DFT results

Within PET-MAD-S 1.6+D3(BJ) (machine-learned potential), LaY2F3At6 [Cm] is found to have a volume of 30 Å^3/atom.

Within MACE-MPA-0 (machine-learned potential), Ru<sub>6</sub>Zn<sub>2</sub>Si<sub>3</sub>Ge [I4mm, #107] is found to have a compression modulus of 216 GPa.

Within HSE, inverse Heusler Fe2CoSi [F-43m] (-0.75% biaxial strain in the (001) plane) (remark: doubtful: the cells may be in different spin or electronic states, so their differences needn't come from the stated change) is found to have a density of states within about 0.2 eV of the Fermi energy of 0.131 states/eV per atom, a spin polarisation in the vicinity of the Fermi level of 80.14 %, a largest local magnetic moment (spin contribution) of 3.182 μ_B, a ΔE vs. the undeformed cell of -52.60 meV/atom and an avg. in-plane stress (+ = tension) of 2.909 GPa.

Within GGA-PBEsol, CuNb<sub>2</sub>Sb<sub>3</sub> [P-4m2, #115] is found to have a density of states within about 0.2 eV of the Fermi energy of 0.582 states/eV per atom, a G<sub>VRH</sub> of 82.44 GPa, a modulus of elasticity (Hill average) of 205.5 GPa, an elastic stiffness coefficient c<sub>11</sub> of 207.4 GPa, an elastic stiffness coefficient c<sub>12</sub> of 106.8 GPa and an elastic stiffness coefficient c<sub>13</sub> of 85.13 GPa.

Within GAM, Pb8SSe3Te4 [R-3m] is found to have a volume of 35 Å^3/atom.

Within r²SCAN+SOC, RbKAu2SeS [Amm2] is found to have an electron effective mass of 0.46 mₑ.

Within optB88-vdW, TaW<sub>3</sub>B<sub>4</sub> [Pmm2, #25] is found to have a density of states within about 0.2 eV of the Fermi energy of 0.358 states/eV per atom.

Within r²SCAN, V<sub>2</sub>Pb [I4/mmm, #139] (lattice parameters set to Ta<sub>2</sub>Pb values) is found to have a mean nearest-neighbor separation of 2.783 Å and a V-site bond length averaged over the 14 nearest neighbours of 3.149 Å.

RuNiAgAl<sub>2</sub> [I4mm, #107] (+2.25% (001) biaxial strain, out-of-plane dimension fixed) was studied in HSE, where its density of states within about 0.2 eV of the Fermi energy equals 0.255 states/eV per atom.

Within r²SCAN, Na<sub>2</sub>MgSnSe<sub>4</sub> [I-4, #82] is found to have a volume of 29 Å^3/atom.

MgPtPd<sub>2</sub> [P4/mmm, #123] (under biaxial strain of -1% in the (001) plane) was studied in HSE, where its density of states within about 0.2 eV of the Fermi energy equals 0.666 states/eV per atom, its average band velocity magnitude at E<sub>F</sub> equals 4.798 10⁵ m/s, its ΔE vs. the undeformed cell equals 1.257 meV/atom and its avg. in-plane stress (+ = tension) equals -1.372 GPa.

CsRbK<sub>2</sub>Au<sub>2</sub>Sb<sub>2</sub> [Pm, #6] was studied in r²SCAN, where its ε<sub>s</sub> equals 12.

La<sub>3</sub>SbBi<sub>2</sub> [P-3m1, #164] was studied in r²SCAN+SOC, where its density of states within about 0.2 eV of the Fermi energy equals 0.137 states/eV per atom.

Within HSE, MnCoPtNi [Pmmm, #47] (under biaxial strain of -1.5% in the (001) plane) is found to have a volume of 14 Å^3/atom.

KMg<sub>4</sub>Sb<sub>3</sub> [R-3m, #166] was studied in PET-MAD-S 1.6+D3(BJ) (machine-learned potential), where its formation enthalpy equals -0.6 eV/atom.

TaW2Mo [Immm] (at 16 GPa) was studied in PET-OMAD-S (machine-learned potential), where its volume equals 15 Å^3/atom.

Within LDA, ZrAgAl<sub>2</sub> [P4/mmm, #123] is found to have a density of states within about 0.2 eV of the Fermi energy of 0.383 states/eV per atom and an average band velocity magnitude at E<sub>F</sub> of 5.823 10⁵ m/s.

Mg<sub>6</sub>SO<sub>3</sub>Se<sub>2</sub> [P1, #1] was studied in GGA-PBEsol, where its volume equals 17 Å^3/atom.

Pt<sub>4</sub>Al<sub>3</sub>Ge [Pm, #6] was studied in GGA-PBEsol (remark: doubtful: the cell and its end members may not have kept one structure), where its ΔH<sub>mix</sub> relative to PtGe (Pnma) and PtAl (Pnma) equals 4.841 meV/atom.

Rb<sub>2</sub>NaLuF<sub>6</sub> [I4/m, #87] was studied in GGA-PBEsol, where its lowest optical phonon frequency at Γ (imaginary shown as negative) equals 22.27 cm-1, its relative permittivity ε<sub>r</sub> (electronic contribution, averaged over directions) equals 2.167, its polarization-averaged long-wavelength refractive index equals 1.472 and its birefringence (n<sub>e</sub> − n<sub>o</sub>) equals 0.003.

CuPt-ordered Ga<sub>2</sub>PAs was studied in r²SCAN, where its volume equals 21 Å^3/atom.

Measurements on Na2TeO4 (orthorhombic, Pbcn) find a density of 4.28 g/cm³ (measured density). sodium tellurate(VI) [I-42m, #121] was studied in r²SCAN, where its volumetric mass density equals 2.976 g cm⁻³, its mean nearest-neighbor separation equals 1.963 Å, its lattice parameter along the a axis equals 5.736 Å, its lattice parameter c equals 8.059 Å and its Na-site bond length averaged over the 4 nearest neighbours equals 2.316 Å.

Within GGA-PBEsol, HfGa2 [P6/mmm] is found to have a formation enthalpy of -0.4 eV/atom.

Within MACE-MPA-0 (machine-learned potential), Cs2SrZnBr6 [Fm-3m] is found to have a G<sub>VRH</sub> of 9.00 GPa, a modulus of elasticity (Hill average) of 23.67 GPa, an elastic stiffness coefficient c<sub>11</sub> of 33.28 GPa, an elastic stiffness coefficient c<sub>12</sub> of 15.49 GPa, an elastic stiffness coefficient c<sub>44</sub> of 9.06 GPa and a Poisson's ratio ν<sub>H</sub> in the Hill approximation of 0.316.

Within r²SCAN, In<sub>3</sub>GaAs<sub>3</sub>Sb [Pm, #6] (remark: without LO-TO splitting) is found to have a highest Γ-point phonon frequency of 223 cm-1.

Within HSEsol+SOC, Cs<sub>2</sub>K<sub>2</sub>Cu<sub>3</sub>Ag [Pmm2, #25] is found to have a volume of 37 Å^3/atom.

Within GFN1-xTB (tight binding), WMoSe4 [R3m] (remark: doubtful: it relaxed to a cell whose proportions differ from the given one's by over 8%; without LO-TO splitting) is found to have a highest Γ-point phonon frequency of 303 cm-1.

Within HSE, Hf3Pd3Cu2AuIn3 [Imm2] is found to have a formation enthalpy of -0.6 eV/atom.

Within r²SCAN, TaPtGa [F-43m] (-2% uniaxial strain along [110]) is found to have a volume of 18 Å^3/atom.

Mo<sub>2</sub>SnC [P-6m2, #187] was studied in r²SCAN, where its ρ<sub>0λ</sub> within the basal plane equals 6.898 10⁻¹⁶ Ω m² and its ρλ along the c-axis equals 14.04 10⁻¹⁶ Ω m².

In experiments on unstrained BAs (F-43m), the volume is 13.63 Å³/atom (diffraction). wurtzite boron monoarsenide [P6<sub>3</sub>mc, #186] (under biaxial strain of +1% in the (10-10) plane) was studied in BEEF-vdW, where its volume equals 14 Å^3/atom.

Ge<sub>8</sub>S<sub>3</sub>SeTe<sub>4</sub> [R-3m, #166] was studied in HSE (remark: doubtful: it includes the strain energy of another functional's geometry), where its formation enthalpy equals 0.0 eV/atom.